Calculated properties

r2SCAN+rVV10 gives diprotactinium pentoxide (Ima2, No. 46) a calculated E_g^dir of 2.88 eV.

r2SCAN+rVV10 predicts that CsCuO₂ (Cmcm, No. 63) has a calculated E_g^dir of 1.62 eV.

r2SCANh predicts that rubidium tantalate (R3m, No. 160) has a calculated E_g^dir of 4.36 eV, a calculated E_g^SOC of 3.62 eV, a theoretical density of 7.93 g/cm^3 and an E_hull (compound itself excluded from the hull) of 25 meV/atom.

HSE06 gives Sr₂ZnTeO₆ (P2₁/c, No. 14) a calculated E_g^dir of 3.50 eV. As measured, Sr2ZnTeO6 (C2/m) has a band gap of 4.14 eV (powder, 298 K, diffuse reflectance).

HSE06 gives Li₂MgS₂ (P3̄m1, No. 164) a calculated E_g^dir of 4.89 eV and a theoretical density of 2.13 g/cm^3.

HSE06 gives In4SbAs3 (P-43m) a calculated E_g^dir of 0.21 eV.

HSEsol predicts that tetragonal CsAuCl₃ perovskite (I4/mmm, No. 139) has a calculated E_g^dir of 1.58 eV, a theoretical density of 4.84 g/cm^3 and an E_hull (compound itself excluded from the hull) of -11 meV/atom.

HSE06 predicts that YNbPd₂Sn₂ (I4̄2d, No. 122) has a calculated E_g^dir of 0.93 eV.

HSE06 gives pyrargyrite (Ag3SbS3) (R3c) a calculated E_g^dir of 2.57 eV, a theoretical density of 5.43 g/cm^3 and an E_hull (compound itself excluded from the hull) of -5 meV/atom. Measurements on it find a density of 5.85 g/cm³.

HSE06 predicts that Ca₂Hf₃Ta₂O₁₃ (P1, No. 1) has a calculated E_g^dir of 5.48 eV.

r2SCAN gives K₃RhO₃ (P1̄, No. 2) a calculated E_g^dir of 0.79 eV.

PBE+U gives wurtzite manganous oxide a calculated E_g^dir of 1.10 eV.